ordered Sc<sub>0.8</sub>Ga<sub>0.2</sub>N (Immm, No. 71); r²SCAN; incompressibility: 214 GPa
CaIrAu (Imma, No. 74); LAK (remark: doubtful: it includes the strain energy of another functional's geometry); enthalpy of formation: -0.5 eV/atom
ordered Sc<sub>0.25</sub>In<sub>0.5</sub>Al<sub>0.25</sub>N (P2/m, No. 10); PBEsol; static ε<sub>r</sub>: 42
ordered Hf<sub>0.75</sub>Ti<sub>0.25</sub>C (Pm-3m, No. 221); LDA; mean atomic volume: 11 A^3/atom
ordered Al<sub>0.25</sub>Ga<sub>0.75</sub>SeF (P3m1, No. 156); LDA; hole effective mass (harmonic mean over directions): 0.470 m₀
B<sub>2</sub>CSe (I-42d, No. 122); LDA; enthalpy of formation: 0.0 eV/atom
ZrAuGa (P6<sub>3</sub>mc, No. 186); r²SCAN; ρλ along the c-axis: 36.26 10⁻¹⁶ Ω m²
Rh2PdZn3 (P4/mmm), at 12 GPa; r²SCAN; minimum optical phonon frequency ω<sub>min</sub> at the Γ point (imaginary modes negative): 118.2 1/cm
Cs<sub>2</sub>GeF<sub>2</sub>Cl<sub>4</sub> (I4/mmm, No. 139), (001) plane strained biaxially by +3%; r²SCAN; strain component in the direction normal to (001): -2.336 %
MgLu<sub>2</sub>RhO<sub>6</sub> (R-3, No. 148); SevenNet-l3i5 (machine-learned potential); Voigt–Reuss–Hill shear modulus: 53.83 GPa; Young's modulus (Voigt–Reuss–Hill average): 139.9 GPa; elastic modulus C<sub>11</sub>: 235.2 GPa; elastic modulus C<sub>12</sub>: 112.5 GPa; elastic modulus C<sub>13</sub>: 63.03 GPa; elastic modulus C<sub>33</sub>: 146.3 GPa
Ti4NbCo5 (P4/mmm); PBEsol; near-Fermi-level density of states (DOS, window half-width ≈ 0.2 eV): 0.969 states/eV per atom; spin polarization around the Fermi energy: 14.98 %; maximum spin magnetic moment on a single atom: 0.815 Bohr magnetons
HfVW<sub>2</sub> (Cmmm, No. 65); HSEsol; computed E<sub>gap</sub>: 0.0 eV
CdIn2SiN4 (I-42m); TASK; hole effective mass (harmonic mean over directions): 0.978 m₀
LaNb<sub>2</sub>Ru<sub>3</sub> (P4/mmm, No. 123), +2.4% biaxial (100) strain at constant perpendicular cell length; SevenNet-0 (machine-learned potential); energy difference ΔE with respect to the unstrained lattice: 21.03 meV per atom; avg. in-plane stress (+ = tension): 7.293 GPa
ordered CdS<sub>0.4</sub>Se<sub>0.6</sub> (R3m, No. 160); HSE06; computed direct band gap: 1.532 eV
LaPtAuIn (R3m, No. 160); r²SCAN+SOC; enthalpy of formation: -0.9 eV/atom
LaTi<sub>2</sub>PdAu (I4mm, No. 107), using the LaTi<sub>2</sub>PdRh cell parameters; PBEsol (remark: without LO-TO splitting); highest-frequency Γ mode without LO–TO splitting: 274 1/cm
ordered Sr<sub>0.5</sub>Ca<sub>0.5</sub>I<sub>2</sub> (P2/m, No. 10), (100) plane strained biaxially by -1%; HISS+SOC; computed direct band gap: 4.794 eV
CoPt (P4/nmm, No. 129), using the RuPt cell parameters; SevenNet-0 (machine-learned potential); minimum optical phonon frequency ω<sub>min</sub> at the Γ point (imaginary modes negative): 32.57 1/cm
KY<sub>2</sub>NbO<sub>6</sub> (R3, No. 146); r²SCAN (remark: doubtful); hole effective mass (harmonic mean over directions): 2.629 m₀
LuAuOSe (Cmme, No. 67); PBEsol; enthalpy of formation: -1.9 eV/atom
NbMo<sub>2</sub>Se<sub>2</sub>Te<sub>4</sub> (P3m1, No. 156), at 3 gigapascals; LDA; computed E<sub>gap</sub>: 0.0 eV
AgPtPd<sub>2</sub> (P4/mmm, No. 123); PET-OMAD-S (machine-learned potential); mean atomic volume: 15 A^3/atom
Ti<sub>2</sub>ZnSn (P4/mmm, No. 123); HSE06 (remark: without LO-TO splitting); highest-frequency Γ mode without LO–TO splitting: 234 1/cm
yavapaiite-type BaHfP<sub>2</sub>O<sub>8</sub>, +0.75% strain applied along the [001] axis; LDA; computed direct band gap: 4.865 eV
SnCu (R-3m, No. 166); TPSS; computed E<sub>gap</sub>: 0.0 eV
V<sub>5</sub>Ir (Cmmm, No. 65); MACE-MPA-0 (machine-learned potential); mean atomic volume: 14 A^3/atom
CaF2-type CoSi<sub>2</sub>, (110) plane strained biaxially by +2%; r²SCAN; electrical resistivity at 300 K: 10 μΩ-cm [measured: unstrained CoSi2 (Fm-3m): resistivity 15 μΩ cm (single crystal, 298 K, high residual resistivity from defects)]
Cu2GeTe3 (Imm2), -1% biaxial strain in the (010) plane; r²SCAN; cell parameter a: 4.245 angstrom; b lattice parameter: 12.74 angstrom; unit-cell edge length c: 5.873 angstrom; ρ: 6.092 g/cm³; average nearest-neighbor distance: 2.554 angstrom; distance from copper to the closest atom in its first coordination shell: 2.539 angstrom [measured: Cu2GeTe3 (Imm2): a = 4.212 Å (X-ray powder diffraction, on the paper's own axes); unstrained Cu2GeTe3 (tetragonal): density 6.13 g/cm³ (X-ray density from measured cell)]
B3 ZnO, -1.6% strain applied along the [110] axis; HSE06; minimum optical phonon frequency ω<sub>min</sub> at the Γ point (imaginary modes negative): 387.0 1/cm
RaAs<sub>2</sub>O<sub>6</sub> (P-31m, No. 162); PET-MAD-S 1.6 (machine-learned potential); mean atomic volume: 14 A^3/atom
Sc5GaN6 (P2/m); MACE-MPA-0 (machine-learned potential); minimum optical phonon frequency ω<sub>min</sub> at the Γ point (imaginary modes negative): 77.42 1/cm